Formula, Symmetry, System, Method, Remark, Result, observed
PrAs, Fm-3m, -, vdW-DF2, -, enthalpy of formation -1.5 eV per atom, formation enthalpy = -1.59 eV/atom (NaCl structure)
TaYbBa2O6, No. 225, -, r²SCAN0, -, calculated direct band gap 6.18 eV, -
neodymium(III) nitride, No. 225, -, LAK, 4f levels left out, calculated energy band gap 0.4 eV, -
iron thiophosphate, No. 12, -, HSE06+D3, D3 may have made this false, m_spin(Fe) 3.53 μ_B, "ordered moment = 4.52 μB (monoclinic layered, single crystal, for Fe, 2 K, single-crystal neutron diffraction)"
chalcocyanite (cupric sulfate), -, -, revPBE+D3, -, m_spin(Cu) 0.59 μ_B, "ordered moment = 0.83 μB (for Cu, 4.2 K)"
GdNO5H2, No. 4, on the r2SCAN+rVV10 structure, B3LYP, -, calculated energy band gap 5.8 eV, -
CsGeB3O7, Pna21, -, GGA-PBE, -, cell length a 9.707 Å; b-axis length 10.238 Å; cell length c 7.091 Å, "a = 9.542, b = 9.823, c = 7.009 Å (293 K, diffraction, on the paper's own axes)"
tetragonal Na3PS4, P-421c, -, HSE06+D3, -, cell length a 6.761 Å; cell length c 6.899 Å, "a = 6.952, c = 7.076 Å (tetragonal, diffraction)"